| Formula | Symmetry | System | Theory | Remark | Valence band maximum below the vacuum level [eV] | experimental value |
|---|---|---|---|---|---|---|
| SiO2 | - | (0001) film, about 9 Å thick | WC | - | 8.4 | - |
| dicesium trisulfide (Cs2S3) | Cmc21 | (100) surface plane, 11.7 Å thick film | vdW-DF-C09 | - | 3.8 | - |
| aluminum arsenide (AlAs) | - | (110) surface plane, 14.2 Å thick film | PBE | - | 5.3 | AlAs (F-43m): ionisation energy = 6 eV |
| ordered Cd0.5Zn0.5Se(11-20) surface | R3m | 8.3 Å thick film | HSE06@PBE | - | 6.3 | - |
| ordered Sb2Se1.5Te1.5 | Cm | sheet, 2-layer-thick film | LDA | doubtful | 5.4 | - |
| vanadium(III) bromide (VBr3) | - | sheet | HSE06 | doubtful: the cells may be in different spin or electronic states, so their differences needn't come from the stated change | 7.6 | - |
| InN | F-43m | (110) surface, 7.1 Å film | r²SCAN | - | 5.4 | - |
| Hf2ZrS5Te | - | sheet | r²SCAN | - | 5.4 | - |
| LaYGeI2 | R3m | sheet, 2-layer-thick film | PBE+D3(BJ) | doubtful | 4.8 | - |
| tin carbide (SnC) | Pnnm | (001) surface plane, 3.5 Å thick film | PBEsol | - | 4.2 | - |
| titania(B) | - | (001) surface plane, 12.7 Å thick film | PBE | doubtful: the k-points may have missed a band edge, or a crossing of bands | 6.9 | TiO2 (P42/mnm): ionisation energy = 7.36 eV (single crystal, (001) face, photoelectron spectroscopy) |
| CuPt-ordered Ga0.5Al0.5As(11-20) surface | - | 6.0 Å thick film | revPBE+D3(BJ) | - | 5.1 | - |
| Al3PAs2(11-20) surface | P3m1 | 4.0 Å thick film | r²SCAN | - | 6.1 | - |
| InGaSe2 | P3m1 | sheet, 4 layers | HSE06 | doubtful | 6.0 | - |
| CaHfO2Te(100) surface | I4mm | 3.8 Å thick film | PBE | - | 4.3 | - |
| TlAlPAs(11-20) surface | P3m1 | 6.2 Å thick film | HSE06 | - | 5.6 | - |
| SnCd2F6(100) surface | I4/mmm | 7.9 Å thick film | PBE | - | 5.6 | - |
| InGaAl2P4 | Cm | (010) surface, 7.9 Å film | PBEsol | - | 5.6 | - |
| ordered Hf0.5Ti0.5O2(100) surface | C2 | 7.3 Å thick film | PBEsol | - | 7.7 | - |
| Sn2GeS2Se4 | Cm | sheet, 2-layer-thick film | PBE+D3(BJ) | doubtful | 5.6 | - |
| gallium(II) selenide (GaSe) | P-6m2 | sheet, 2-layer-thick film | PBE+D3(BJ) | - | 5.5 | GaSe (P-6m2): ionisation energy = 5.4 eV (ultraviolet photoemission in ultrahigh vacuum) |
| Si3C(11-20) surface | R3m | 3.4 Å thick film | PBEsol | - | 4.9 | - |
| Si4H | - | sheet | PBEsol | - | 4.7 | - |
| KNa2SbS4 | I-42m | (001) surface, 7.8 Å film | HSE06@PBE | - | 7.0 | - |
| WSSe | P-3m1 | sheet, 4-layer-thick film | LDA | - | 4.7 | - |
| germanium diselenide (GeSe2) | - | sheet | r²SCAN | - | 5.2 | - |
| ordered Ga0.8Al0.2As(010) surface | Cm | 4.1 Å thick film | AM05 | - | 5.2 | - |
| bismuth tribromide (BiBr3) | P-31m | sheet, 1-layer-thick film | PBE+D3 | - | 7.3 | - |
| SnSi2Ge3 | Imm2 | (010) surface, 6.0 Å film, hydrogen-capped | PBEsol | - | 4.2 | - |
| copper indium oxide (CuInO2) | R3m | (11-20) surface plane, 3.5 Å thick film | PBE | - | 5.2 | - |
| t-hafnia(100) surface | - | 19.5 Å thick film | r²SCAN | - | 5.9 | - |
| Na2TaNbO6(11-20) surface | R-3 | 5.5 Å thick film | PBE | - | 5.9 | - |